Q: What does r2SCAN with HSE06 band edges give for Fe_Zr in ordered Zr₀.₅Ti₀.₅O₂ (#13) (growth conditions giving the lowest defect formation energy) (remark: further charges may be stable)?
A: The defect formation energy at the valence band maximum (q = +4) is -2.29 eV, the defect formation energy at the valence band maximum (q = +3) is -1.52 eV, the defect formation energy at the valence band maximum (q = +2) is 0.03 eV and the defect formation energy at the valence band maximum (q = +1) is 0.78 eV.

Q: What does r2SCAN shifted to the HSE06 gap give for CuGa₂O(SeO₃)₃ (#53)?
A: The direct absorption onset at α = 10 μm⁻¹ is 4.73 eV.

Q: What does r2SCAN+rVV10 give for orthorhombic La₃TaO₇(001) on a cubic La₂Hf₂O₇(110) substrate?
A: The interface dipole is -0.54 eV.

Task: estimate the HSE06 + spin-orbit coupling result for holes in Ba2Zn2Sb2O (P63/mmc).
Answer: peak τ-scaled power factor σS²/τ at 300 K under the constraint abs(S) ≥ 100 μV K⁻¹ 1.9 ×10¹⁰ W/(m K² s) and peak τ-scaled power factor σS²/τ at 600 K under the constraint abs(S) ≥ 100 μV K⁻¹ 8.5 ×10¹⁰ W/(m K² s)

Task: estimate the DFT (r2SCAN) result for Y₇Ni₂Se₂ (#44).
Answer: interstitial electron count per f.u. 0.14

Task: estimate the DFT (r2SCAN) result for Zr₂Ru₄Ga₃ (#12).
Answer: elastic tensor component C44 21.3 GPa and elastic tensor component C25 -3.6 GPa

Q: What does r2SCAN + spin-orbit coupling give for NbMnGaC (#164)?
A: The magneto-crystalline anisotropy energy density K_MCA is 0.41 MJ/m³, the anisotropy energy E_ani is 0.13 meV per magnetic atom, the μ₀H_K is 1.8 T, the dimensionless magnetic hardness (κ) is 1.28 and the theoretical (BH)_max is 62 kJ/m³.

Q: What does r2SCAN+rVV10 shifted to the HSE06 gap give for Rb₂(C₆HO₄Cl₂)₂(C₆H₂O₄Cl₂)·6H₂O (#2)?
A: The absorption coefficient at 589 nm from direct transitions is 14 per μm.

Task: estimate the DFT (r2SCAN) result for TiNbAuAl (#47).
Answer: Vzz(Au) -22.0 ×10²¹ V/m², EFG asymmetry parameter η at the Au site 0.86, absolute value of the nuclear quadrupole coupling constant of gold 291 MHz and highest NQR transition frequency for Au 163 MHz

Task: estimate the revTPSS result for Sb₂O₅ (#15).
Answer: lattice parameter along the a axis 12.754 Å, unit cell dimension b 4.838 Å, cell length c 5.478 Å and unit-cell angle β 103.80 °
As measured, Sb2O5 (C2/c) has a = 12.65, b = 4.78, c = 5.42 Å (powder, X-ray diffraction, on the paper's own axes).

Task: estimate the HSE06 + spin-orbit coupling result for SrCa₂PN (#123).
Answer: S (undoped, τ ∝ 1/DOS, 600 K) -350 μV/K and S (undoped, τ ∝ 1/DOS, 900 K) -321 μV/K

Q: What does DFT (r2SCAN) give for the 193Ir Mössbauer spectrum of SmIr₄B₄ (#86)?
A: The Ir quadrupole splitting is 1.99 mm/s, the Vzz(Ir) is 11.2 ×10²¹ V/m² and the EFG asymmetry parameter η at the Ir site is 0.99.